Computed values

With DFT-PBE, we obtain for orthorhombic tridymite (SiO$_2$) [C222$_1$] (+1.2% uniaxial strain parallel to [100]) a volume of 16.0 Å3/atom. When unstrained SiO2 (C2221) is measured, the volume is 15.08 Å³/atom (diffraction).
Calculations on BiSb$_3$S$_6$ [R3m] (at the lattice parameters of BiSb$_3$Se$_6$) with PBE+D3(BJ) yield an effective mass of electrons of 0.23 m₀.
With rev-vdW-DF2, we obtain for WSSe [P2/m] a mean density of states in a window of roughly ±0.2 eV centred on E$_F$ of 0.399 states/eV per atom.
With DFT-PBE, we obtain for Ti2V8MnBi5 [I422] a ΔE$_f$ of 0.28 eV/atom.
Calculations on NbPtTe4 [P2/m] with PBE+D3(BJ) yield a cell parameter a of 5.761 Å, a length of lattice vector b of 3.819 Å, a unit-cell edge length c of 7.009 Å, a density of 8.600 g/cm³, an avg. NN distance r$_{NN}$ of 2.733 Å and a conventional-cell β of 91.39 degrees.
With AM05, we obtain for PtCdSi [F$\bar{4}$3m] a mean density of states in a window of roughly ±0.2 eV centred on E$_F$ of 0.424 states/eV per atom and a Fermi velocity averaged over the Fermi surface of 9.566 10⁵ m/s.
With DFT (LDA), we obtain for MoTaSnSe$_6$ [P3m1] (under 4 GPa pressure) a mean density of states in a window of roughly ±0.2 eV centred on E$_F$ of 0.355 states/eV per atom.
With DFT-PBE, we obtain for Lu [P6$_3$/mmc] a product of resistivity and electron mean free path in the ab plane of 14.40 10⁻¹⁶ Ω m² and a c-axis resistivity–mean free path product of 6.097 10⁻¹⁶ Ω m².
Calculations on InGa$_3$S$_4$ [P3m1] with PBE+D3(BJ) yield a direction-averaged hole mass m$_h$ (harmonic mean) of 0.353 m₀.
With DFT-PBEsol, we obtain for beta-NiMn (under 20 GPa pressure) a net magnetization of 2.10 μ_B/atom.
With rigid-ion Morse (force field), we obtain for MgO (-0.8% biaxial strain parallel to (001)) a volume of 9.4 Å3/atom. In the lab, unstrained MgO (Fm-3m) shows a volume of 9.31 Å³/atom (296 K, diffraction).
With r²SCAN+rVV10, we obtain for Sn$_2$S$_3$Se [P2/m] (remark: doubtful: it includes the strain energy of another functional's geometry) an energy per atom referenced to the P21/m atomic arrangement of 1.088 meV atom⁻¹.